Simulation summary

## silver thallium aluminum selenide AgTl4AlSe8 (P-42m)
CAM-B3LYP results
calculated lowest direct bandgap: 3.090 eV

## TiCl2 (R3m)
HSE06+D3 results
calculated lowest direct bandgap: 1.639 eV

## strontium magnesium oxide SrMgO2 (P4/nmm)
B3PW91 results
calculated lowest direct bandgap: 5.297 eV

## Mg2HgZnS4 (P3m1)
HISS results
calculated lowest direct bandgap: 2.612 eV
harmonic mean of the directional hole effective masses: 0.508 mₑ

## Ca3Ti2O7 (I4/mmm)
HSE results
calculated lowest direct bandgap: 3.889 eV
expt.: Ca3Ti2O7 (Cmc21): band gap = 3.94 eV (single crystal, 300 K, optical absorption)

## lead cadmium sulfide Pb2CdS3 (Immm)
GGA-PBEsol results
calculated lowest direct bandgap: 1.113 eV

## Na3ScP2O8 (C2/m)
M08-SO results
calculated lowest direct bandgap: 9.651 eV

## zinc telluride ZnTe (F-43m), at 6 gigapascals
DD-r²SCANH results
calculated lowest direct bandgap: 3.044 eV
expt.: ZnTe (F-43m) at ambient pressure: band gap = 2.26 eV (bulk)